* Fe3B [Pnma], +1.5% uniaxial strain along [001]: r²SCAN density of states within about 0.4 eV of the Fermi level 0.573 states/eV per atom, spin polarisation near the Fermi level -46.77 %, largest spin moment on one atom 2.574 μB
* Rb2SrCdP2 [P-4m2]: GGA-PBEsol formation energy -0.54 eV/atom
* Mg3La3Pt2Zn [#189]: SCAN density of states within about 0.2 eV of the Fermi level 0.659 states/eV per atom
* Cs4Cu2PBi [#38]: HSE volume 38.3 Å³/atom
* rock-salt SnTe, uniaxial [001] strain of -2.4%: OFR2 energy relative to the unstrained cell 7.595 meV/atom, uniaxial stress, positive in tension -3.566 GPa
* double perovskite LiLa2RuO6, uniaxial [100] strain of +2%: TASK magnetic moment 0.30 μB/atom
* MgZrZn [#129], keeping the MgZrAg lattice: r²SCAN density of states within about 0.2 eV of the Fermi level 0.628 states/eV per atom, shear modulus (Hill average) 33.90 GPa, Young's modulus (Hill average) 84.33 GPa, elastic constant C11 85.58 GPa, elastic constant C12 25.05 GPa, elastic constant C13 49.23 GPa
* Sr4Sn3O10 [#139]: MACE-MPA-0 (machine-learned potential) formation energy -2.42 eV/atom
* TiSe3 [#63]: mBEEF (remark: doubtful: so small a gap may close between the k-points) calculated band gap 0.09 eV
* Ir4SiGe [#31], keeping the Co4SiGe lattice: r²SCAN mean distance to the nearest neighbour 2.317 Å, mean distance from the Ir site to its 13 nearest neighbours 2.544 Å
* CdCoRhO4 [#62]: PBE+U volume 10.4 Å³/atom
* wakefieldite (YVO4), -1% biaxial strain parallel to (100): HSE calculated smallest direct gap 4.599 eV, energy relative to the unstrained cell 3.064 meV/atom, mean in-plane stress, positive in tension -3.522 GPa [experimental value: unstrained YVO4 (I41/amd): band gap 3.7 eV (host lattice of activated phosphor)]
* K2NiPbO4 [P2/m], spins alternating (010) planes: GGA-PBEsol largest spin moment on one atom 1.532 μB, energy relative to the ferromagnetic start -7.71 meV per Ni atom
* SrSnZr2O6 [#146], at p = 4 GPa: r2SCAN+rVV10 calculated band gap 3.04 eV
* TaAl2 [Pnma]: r²SCAN formation energy -0.32 eV/atom
* Au [#225], uniaxial [110] strain of -1.2%: GGA-PBEsol volume 16.9 Å³/atom [experimental value: unstrained Au (Fm-3m): volume 16.96 Å³/atom (diffraction)]
* CO2 [#136], at p = 2 GPa: r2SCAN+D3(BJ) calculated band gap 7.21 eV
* Na2PdS2 [#36]: r²SCAN calculated band gap 1.19 eV
* Ga2B2P3Sb [R3m]: GGA-PBEsol (remark: doubtful) electron effective mass 0.36 m_e
* Ba2LaAcO4Br2 [#38]: MACE-MPA-0 (machine-learned potential) volume 25.9 Å³/atom
* ScSeF [C2/m], on the lattice of InSeF: DSH calculated band gap 3.90 eV
* Sr2OTe [#129], at p = 2 GPa: HSE onset of strong absorption (10 per μm) 3.898 eV, reflectance at 589 nm 15.20 %, refractive index at 589 nm 2.278, extinction coefficient at 589 nm 0.000, refractive index at 193 nm 2.489, extinction coefficient at 193 nm 1.529
* CsO3Cl [#160]: AM05 electron effective mass 1.45 m_e
* BaAgCuBi2 [#129], keeping the BaAgCuSb2 lattice: r²SCAN density of states within about 0.2 eV of the Fermi level 0.345 states/eV per atom